Calculated properties

crystal & space group & functional & result & experimental value \\
\hline
monoclinic GaF$_2$ & C2/c & DFT-r2SCAN & energy separation ΔE to the next valence band 1.33 eV & - \\
monoclinic Li$_2$BaGeSe$_2$S$_2$ & C2 & DFT-r2SCAN & energy separation ΔE to the next valence band 0.45 eV & - \\
monoclinic Tl$_3$ScSb$_2$S$_6$ & C2/m & r2SCAN+rVV10 & unsigned quadrupole coupling constant (QCC) of Sb 5.88 MHz; highest Sb NQR frequency 1.72 MHz & - \\
orthorhombic ZrPdAs & Pmmn & DFT-r2SCAN & elastic constant C$_{44}$ 56.7 GPa; elastic constant C$_{55}$ 79.3 GPa; elastic constant C$_{66}$ 72.0 GPa & - \\
trigonal MgNbTeO$_6$ & P-31c & DFT-r2SCAN & Nb 4d partial density of states at the Fermi level per eV per Nb atom 0.20; Te 5s partial density of states at the Fermi level per eV per Te atom 0.19; Te 5p partial density of states at the Fermi level per eV per Te atom 0.002; O 2p partial density of states at the Fermi level per eV per O atom 0.055 & - \\
monoclinic Pt(NO$_3$)$_2$ (platinum dinitrate) & P2$_1$/c & r2SCAN+rVV10 shifted to the HSE06 gap & refractive index along the b axis at 589 nm 1.96; refractive index at 589 nm in a direction 4° from the a axis 2.05; refractive index at 589 nm approximately along c* 2.13 & - \\
tetragonal IrPdIn$_2$ & P4/mmm & DFT-r2SCAN & Ir 5d partial density of states at the Fermi level per eV per Ir atom 0.22; Pd 4d partial density of states at the Fermi level per eV per Pd atom 0.15; In 5s partial density of states at the Fermi level per eV per In atom 0.033; In 5p partial density of states at the Fermi level per eV per In atom 0.16 & - \\
monoclinic FeO (ferrous oxide) & C2/c & r2SCAN+U & maximum spin moment within an atomic sphere 3.39 μ_B & FeO (Fm-3m): ordered moment = 4.03 μB (for Fe, for the composition Fe₀.₉₉O, at 8 K, by neutron diffraction, on a powder) \\
Sn3GeO8 & Immm & DFT-r2SCAN & K/G 2.09; longitudinal speed of sound 7.18 km/s; transverse acoustic velocity 3.88 km/s; average sound velocity 4.33 km/s; θ$_{Debye}$ 574 K; minimum lattice thermal conductivity 1.6 W/m·K & - \\
Ba3SrTi4O12 & I4mm & DFT-r2SCAN & in-plane (ab) hole effective mass 1.0 m₀ & - \\
ScTiGe & I4/mmm & DFT-r2SCAN & unsigned quadrupole coupling constant (QCC) of Ti 4.52 MHz; highest Ti NQR frequency 0.930 MHz; EFG tensor eigenvalue V$_{zz}$ for Ge -0.96 ×10²¹ V/m²; η$_Q$(Ge) 0.00; unsigned quadrupole coupling constant (QCC) of Ge 4.57 MHz; highest Ge NQR frequency 0.761 MHz & - \\
C11H14N2O3 & P1 & r2SCAN+rVV10 & energy separation ΔE to the next valence band 0.12 eV & - \\
tetragonal Ti$_3$TaPd$_2$ & P4/mmm & DFT-r2SCAN & plasma frequency ω$_p$ 2.77 eV; Fermi-surface rms average of v$_F$ 2.22 ×10⁵ m/s; ρλ 15.8 ×10⁻¹⁶ Ω m²; plasma frequency along the direction where it is lowest 1.84 eV; ħω_p (max) 3.13 eV; figure of merit ρλ along the optimal transport axis 12.6 ×10⁻¹⁶ Ω m² & - \\
Sr2PtAg2 & Cmcm & DFT-r2SCAN & minimum Pt–Ag interatomic distance 2.77 angstrom; minimum Sr–Pt interatomic distance 3.11 angstrom & - \\
monoclinic Y$_4$SiAs$_2$S & P2/m & DFT-r2SCAN & unscreened free-electron (Drude) plasma energy 2.04 eV; lowest bare plasma energy over all polarisations 1.82 eV; energy of the lowest plasmon mode 16.26 eV; solar absorptance α$_s$ (opaque) 62 %; T$_{vis}$ of a 10 nm film 42 %; hyperbolic window width 0.00 eV & - \\
monoclinic La$_4$Pd$_2$In$_5$ & P2/m & DFT-r2SCAN & electron occupation of the 5s subshell per indium atom 1.2; centre of gravity of the occupied In 5s states with respect to the Fermi energy -5.30 eV; electron occupation of the 5p subshell per indium atom 2.0; centre of gravity of the occupied In 5p states with respect to the Fermi energy -1.94 eV & - \\